First-principles data

HSE06 gives Ba$_{2}$BiNbO$_{6}$ in #87 a calculated maximum bandgap in the neighbourhood of the Fermi energy of 3.298 eV and a calculated electronic gap between occupied and empty levels of 3.298 eV. In the lab, Ba2BiNbO6 (double perovskite, R-3) shows a band gap of 2.8 eV (film, 300 K, UV-vis-NIR absorption).